{"formula": "NiHg", "sg": "Pm-3m", "xc": "DFT (LDA)", "calculated Eg [eV]": 0.00}
{"formula": "beta-Y2Si2O7", "sg": "C2/m", "xc": "DFT-PBEsol", "a [Å]": 6.858, "length of lattice vector b [Å]": 8.965, "length of lattice vector c [Å]": 4.737, "volumetric mass density [g/cm^3]": 4.030, "mean nearest-neighbour distance [Å]": 1.745, "lattice parameter β (conventional cell) [deg]": 101.8, "expt.": "a = 6.9, b = 8.98, c = 4.72 Å (on the paper's own axes), density = 4.05 g/cm³ (keiviite, monoclinic, thortveitite group)"}
{"formula": "W3Ti5", "sg": "Im-3m", "xc": "DFT-PBE", "calculated Eg [eV]": 0.00}
{"formula": "Ge13Si", "sg": "R3m", "case": "+1.5% biaxial strain parallel to (10-10)", "xc": "DFT-r2SCAN", "length of lattice vector c [Å]": 69.56, "volumetric mass density [g/cm^3]": 4.983, "mean nearest-neighbour distance [Å]": 2.452, "shortest bond length from Si to its first coordination sphere [Å]": 2.428, "longest Si–neighbour distance in the first coordination sphere [Å]": 2.455, "(10-10) out-of-plane strain [%]": -0.606}
{"formula": "Ga3Ir", "sg": "P42/mnm", "xc": "DFT-PBE", "density of states within about 0.4 eV of the Fermi energy [states/eV per atom]": 0.207}
{"formula": "ZnMgS10", "sg": "C2/m", "xc": "PBE0@PBE", "calculated Eg (direct) [eV]": 2.687}
{"formula": "Sc2MoN2O2", "sg": "P-6m2", "xc": "DFT-PBEsol", "density of states within about 0.2 eV of the Fermi energy [states/eV per atom]": 0.387}
{"formula": "Pb4PtO6", "sg": "R-3c", "xc": "DFT-PBEsol", "atomic volume [Å³/atom]": 16.2}
{"formula": "Sn3MgO4", "sg": "P4mm", "xc": "HSE06@PBE", "calculated Eg [eV]": 1.48}
{"formula": "Ta2Nb2CN3", "sg": "Cm", "case": "+1.5% uniaxial strain along [100]", "xc": "PET-MAD-S 1.6 (machine-learned potential)", "atomic volume [Å³/atom]": 11.0}
{"formula": "Ni7PtGe7Si", "sg": "Cm", "xc": "DFT-PBEsol", "density of states within about 0.4 eV of the Fermi energy [states/eV per atom]": 0.304}
{"formula": "CuBiF4", "sg": "R-3m", "case": "at 5 GPa", "xc": "PET-OMat-S (machine-learned potential)", "atomic volume [Å³/atom]": 13.7}